First-principles data

formula; space group; system; method; result; lab value
Al1 Ga1 Ge1 N4 Zn1; P2₁, #4; (001) face; r²SCAN; surface energy 1.84 J/m²; -
RbAlP2; P212121; -; r²SCAN; volume 26.3 Å³ per atom; -
Fe2P-type dinickel phosphide; -; -; r²SCAN; volume 10.9 Å³ per atom; volume = 11.17 Å³/atom (diffraction)
N4 Ta1 Zr3; Cmmm, #65; -; r²SCAN; volume 11.6 Å³ per atom; -
CuMoO₄ (copper molybdate); C2/c, #15; -; r2SCAN+U; "largest atomic moment 0.67 μB; magnetisation 0.12 T; lead of parallel spins over the best other order 1.9 meV per magnetic atom"; -
P4 Si3; I4̄2m, #121; -; r²SCAN; "density 2.60 g/cm³; energy above competing phases 22 meV/atom; cohesive energy 4.09 eV/atom"; -
TlTaO3; R3m; -; r²SCAN; energy of formation -2.39 eV per atom; -
Cu4 S4 Ti1; I4̄2m, #121; -; r2SCAN+rVV10; net moment 0.00 μB per atom; -